Calculated properties

| Crystal | Symmetry | System | Theory | Remark | Result | measured |
|---|---|---|---|---|---|---|
| MgZrNi<sub>4</sub> | F-43m, #216 | - | SevenNet-l3i5 (machine-learned potential) | - | longitudinal speed of sound in a polycrystal 5.791 km/s; transverse speed of sound in a polycrystal 2.731 km/s; elastic Debye temperature 384.1 K | - |
| CoNiCu<sub>5</sub> | Cm, #8 | - | DFT (r2SCAN) | - | volume 11.2 Å³/atom | - |
| Mn2SiGe | P21 | -0.8% biaxial strain in the (001) plane | DFT (r2SCAN) | - | density of states within about 0.2 eV of the Fermi level 0.342 states/eV per atom; spin polarisation near the Fermi level -34.35 %; largest spin moment on one atom 2.405 μB | - |
| AgCu<sub>5</sub>P | P4/mmm, #123 | - | DFT-PBEsol | - | volume 13.1 Å³/atom | - |
| ScIn<sub>3</sub>AlN<sub>5</sub> | Imm2, #44 | +2% biaxial strain in the (001) plane | r²SCAN+SOC | - | calculated smallest direct gap 0.953 eV | - |
| AlTa2W5 | Pm | - | r²SCAN+SOC | doubtful: it includes the strain energy of another functional's geometry | energy of formation -0.02 eV/atom | - |
| A15 Mo3Al | Pm-3n | +2% uniaxial strain along [111] | DFT (LDA) | - | calculated band gap 0.00 eV | unstrained Mo3Al (Pm-3n): band gap = 0 eV (a metal, no gap) |
| Ti2RhAl3 | Cmmm | - | DFT-PBEsol | - | volume 14.9 Å³/atom | - |
| YSc<sub>2</sub>S<sub>3</sub> | P-3m1, #164 | -1% uniaxial strain along [11-20] | mTASK | - | density of states within about 0.2 eV of the Fermi level 0.442 states/eV per atom | - |
| ordered Ga<sub>0.5</sub>Al<sub>0.5</sub>Sb | P-4m2, #115 | P-4m2 order with 22% unlike pairs | hybrid DFT (HSE06) | - | volume 29.1 Å³/atom | - |
| YLuBi2 | P4/mmm | on the lattice of YUBi2 | DFT (LDA) | - | density of states within about 0.2 eV of the Fermi level 0.141 states/eV per atom | - |
| Ru<sub>2</sub>Al<sub>3</sub> | I4/mmm, #139 | +1.5% uniaxial strain along [100] | DFT (r2SCAN) | - | lattice constant c 14.20 Å; density 6.910 g/cm³; mean distance to the nearest neighbour 2.548 Å; shortest distance from Ru to its first shell of neighbours 2.521 Å; longest distance from Ru to its first shell of neighbours 3.124 Å; mean transverse strain -0.395 % | - |
| CaNiSi<sub>2</sub> | R-3m, #166 | - | RPA@r²SCAN | - | energy of formation -0.47 eV/atom | - |
| AgLiWO4 | I-4 | - | WC | - | calculated smallest direct gap 3.260 eV | - |
| C<sub>2</sub>Cl<sub>4</sub>N<sub>3</sub>P | Cmcm, #63 | +0.75% biaxial strain in the (010) plane | rVV10 | - | calculated smallest direct gap 3.495 eV | - |
| Ga<sub>3</sub>Al<sub>3</sub>N<sub>4</sub>P<sub>2</sub> | P3m1, #156 | -1.5% uniaxial strain along [11-20] | DFT-PBEsol | - | calculated band gap 0.00 eV | - |
| C4H12Br4FeP | F-43m | +1% biaxial strain in the (001) plane | r²SCAN+rVV10 | - | largest spin moment on one atom 3.861 μB | - |
| cupric chromate | Cmcm, #63 | -0.8% uniaxial strain along [100] | DFT (r2SCAN) | - | spin polarisation near the Fermi level -95.08 %; largest spin moment on one atom 0.652 μB; energy relative to the unstrained cell 0.400 meV/atom; uniaxial stress, positive in tension -1.230 GPa | - |
| digallium pentatelluride | I4/m, #87 | - | hybrid DFT (HSE06) | - | calculated band gap 1.62 eV | Ga2Te5 (I4/m): smallest direct gap = 1.36 eV (film, optical absorption corrected for scattering) |
| In<sub>4</sub>GaB<sub>2</sub>As<sub>7</sub> | Imm2, #44 | - | DFT (r2SCAN) | - | volume 22.8 Å³/atom | - |
| CuS | C2/c | - | PET-MAD-S 1.6 (machine-learned potential) | - | shear modulus (Hill average) 21.13 GPa; Young's modulus (Hill average) 56.77 GPa; Poisson's ratio (Hill average) 0.343; longitudinal speed of sound in a polycrystal 4.260 km/s; transverse speed of sound in a polycrystal 2.082 km/s; elastic Debye temperature 274.7 K | - |
| MgCd<sub>2</sub>Te<sub>3</sub> | Cm, #8 | on the lattice of MgZn2Te3 | PET-MAD-S 1.6 (machine-learned potential) | - | shear modulus (Hill average) 9.10 GPa; Young's modulus (Hill average) 26.14 GPa; Poisson's ratio (Hill average) 0.436; longitudinal speed of sound in a polycrystal 3.732 km/s; transverse speed of sound in a polycrystal 1.252 km/s; elastic Debye temperature 136.3 K | - |
| KBa<sub>2</sub>BiO<sub>5</sub> | Immm, #71 | -1.5% biaxial strain in the (010) plane, other dimensions held | hybrid DFT (HSE06) | - | calculated band gap 3.28 eV | - |
| ScGa2N3 | Amm2 | on the lattice of ScAl2N3 | SCAN | - | calculated smallest direct gap 1.599 eV | - |
| MgAu<sub>2</sub>Ga | Fm-3m, #225 | +1.6% biaxial strain in the (001) plane | DFT (r2SCAN) | - | volume 16.9 Å³/atom | unstrained MgAu2Ga (P63/mmc): volume = 17.91 Å³/atom (297 K, diffraction) |
| Pb<sub>4</sub>S<sub>2</sub>SeTe | I-42m, #121 | - | DFT (LDA) | - | calculated smallest direct gap 0.546 eV | - |
| Ru<sub>5</sub>NiCu<sub>4</sub> | P3m1, #156 | - | DFT (r2SCAN) | - | net moment 0.25 μB/atom | - |
| LaPtGa<sub>2</sub> | Cmcm, #63 | - | DFT-PBEsol | - | density of states within about 0.2 eV of the Fermi level 0.660 states/eV per atom | - |
| Mn3Ge | P63/mmc | +1.6% uniaxial strain along [1-100] | SevenNet-0 (machine-learned potential) | - | energy relative to the unstrained cell 1.050 meV/atom; uniaxial stress, positive in tension 1.796 GPa | - |
| PdCoNiAuIn<sub>6</sub> | Pm, #6 | +3% biaxial strain in the (001) plane, other dimensions held | DFT (r2SCAN) | - | mean distance to the nearest neighbour 2.751 Å; shortest distance from In to its first shell of neighbours 2.726 Å; longest distance from In to its first shell of neighbours 3.492 Å | - |
| LaPt2Ga | P63/mmc | - | hybrid DFT (HSE06) | doubtful | density of states within about 0.2 eV of the Fermi level 0.379 states/eV per atom | - |
| MgCo<sub>2</sub>Sn | P4/mmm, #123 | - | N12-SX | - | calculated band gap 0.00 eV | - |